At the PBE level, Co3Ni2Si10 (P-1) shows a lattice constant a of 3.803 Å, a lattice constant b of 6.575 Å and a lattice constant c of 8.509 Å.
According to PBEsol, the (110) surface of ordered Sc0.6In0.4N (I4/mmm) (film 6.8 angstroms in thickness) has an ionization potential of 4.14 eV.
According to revTPSS, a neutral P-on-Ga antisite (site 2 of 4) in Ga4Al2N3P3 (P3m1) (36-atom simulation cell) (remark: doubtful) has a net spin moment of the cell of 0.107 μB and a largest spin moment on one atom of 0.021 μB.
At the SevenNet-l3i5+D3(BJ) (machine-learned potential) level, LiOH (P4/nmm) shows a volume of 8.4 Å³ per atom. Experiment gives it a volume of 9.08 Å³/atom (diffraction).
According to PET-OMAD-S (machine-learned potential), Ba2ZrTiO6 (Fm-3m) has a bulk modulus of 160 GPa.
According to MACE-MPA-0 (machine-learned potential), BaSr2Ti3O9 (P3m1) has a volume of 12.7 Å³ per atom.
At the PBEsol level, a neutral Au-site vacancy in AuMn (Pm-3m) (32-atom simulation cell) shows a density of states within about 0.4 eV of the Fermi level of 0.618 states/eV per atom, a net spin moment of the cell of 0.000 μB and a largest spin moment on one atom of 3.825 μB.
At the LDA level, ScAl2InO6 (Cm) shows a calculated band gap of 2.36 eV.
According to MACE-MPA-0 (machine-learned potential), dicobalt boride (I4/mcm) has a volume of 8.6 Å³ per atom. Experiment gives it a volume of 8.85 Å³/atom (diffraction).
According to PBEsol, bcc elemental iron (Im-3m) has a density of states within about 0.2 eV of the Fermi level of 0.940 states/eV per atom, a mean Fermi velocity of 4.143 10⁵ m/s, a spin polarisation near the Fermi level of 46.45 % and a largest spin moment on one atom of 2.122 μB. As measured, it has an ordered moment of 2.175 μB (α, for Fe, 300 K, spin moment).
At the HSE06 level, a thin film exposing the (101) face of lithium magnesium nitride (t ≈ 12 Å, outermost Li atoms replaced with K) shows an electron affinity of 1.39 eV.
According to PBEsol, CaPbF4 (P21/m) has a calculated band gap of 4.80 eV.